| formula | symmetry | system | theory | remark | computed smallest direct gap [eV] | experiment |
|---|---|---|---|---|---|---|
| trigonal SnSi₇C₈ | P3m1, trigonal | - | PBE0@PBE | - | 4.167 | - |
| Sr2HfZrO6 | P4/mmm | - | WC | - | 3.478 | - |
| germanium(II) sulfide (GeS) | - | free-standing 2D crystal, +3% biaxial strain in its plane | LDA (VWN) | - | 2.014 | - |
| tetragonal CdHgBr₂I₂ | P-4m2, tetragonal | +3% biaxial strain in the (001) plane | HSE06@PBE | - | 2.087 | - |
| hexagonal ScAlN₂ | P-6m2, hexagonal | +3% shear strain between [1-100] and [0001] | B3LYP | - | 3.626 | - |
| orthorhombic CdZnSSe | Pmm2, orthorhombic | +2% biaxial strain in the (010) plane | DFT (LDA) | - | 0.973 | Cd0.5Zn0.5S0.5Se0.5 (wurtzite, P63mc): band gap = 2.43 eV (film, 300 K, optical transmission) |
| rutile hafnium(IV) oxide | - | - | DFT-PBE | - | 3.965 | HfO2 (phase not stated): smallest direct gap = 5.9 eV |
| SnSi3Ge4 | Amm2 | at 2 GPa | PW91 | doubtful: the gap is so narrow that the bands may be crossed or inverted | 0.065 | - |